Simulation summary

Formula	Space group	System	expt.	Method	Formation energy per atom [eV atom⁻¹]
layered Li₂MnO₃	-	-	formation enthalpy = -1230 kJ/mol (powder, quoted experimental value)	r2SCAN meta-GGA	-2.25
KAgZrS₃	Cmc2₁, no. 36	spin polarization neglected	-	r²SCAN+rVV10	-1.35
Mg₂Ir₅SiB₂	P4/mbm, no. 127	-	-	r2SCAN meta-GGA	-0.66
K2Hg7	P-3m1	-	-	r²SCAN+rVV10	-0.24